Calculated properties

Within PET-MAD-S 1.6+D3(BJ) (machine-learned potential), C4H10N4S2 [P-1] (at 4 GPa) is found to have a volume of 8.2 Å³/atom.
Experimentally, CH4N2S (Pnma) at ambient pressure has a volume of 11.27 Å³/atom (diffraction). Within r²SCAN+D3(BJ), thiourea (thiocarbamide) [Pnma] (at 3 GPa) is found to have a volume of 9.0 Å³/atom.
WCo2Zn [P4/mmm] was studied in r2SCAN meta-GGA, where its volume equals 12.1 Å³/atom.
Within r2SCAN meta-GGA, Cs2HfClBr5 [I4mm] is found to have a volume of 35.9 Å³/atom.
Within DFT-LDA, carbon bisulfide [Cmce] (at 0.5 GPa) (remark: doubtful: it relaxed to a cell whose proportions differ from the given one's by over 8%) is found to have a volume of 21.0 Å³/atom.
CdI2-type hafnium(IV) selenide (+3% uniaxial strain along [0001]) was studied in MACE-MPA-0+D3(BJ) (machine-learned potential), where its volume equals 24.6 Å³/atom.
Within DFT (PBEsol), CaLi [Pm-3m] is found to have a volume of 30.5 Å³/atom.
Within r²SCAN+rVV10, TiNiSi2 [Cmcm] is found to have a volume of 13.4 Å³/atom.
Within PET-OMat-S (machine-learned potential), Na2AgCoCl6 [P-3m1] is found to have a volume of 27.0 Å³/atom.
Within DFT (PBEsol), TaMoW2Co8 [P3m1] is found to have a volume of 11.7 Å³/atom.
Bi8TeSe3S2 [Pm] was studied in r²SCAN+D3(BJ), where its volume equals 30.6 Å³/atom.
In2Ga3P5 [Imm2] (+0.8% biaxial strain in the (100) plane) was studied in HSE06 hybrid DFT, where its volume equals 22.7 Å³/atom.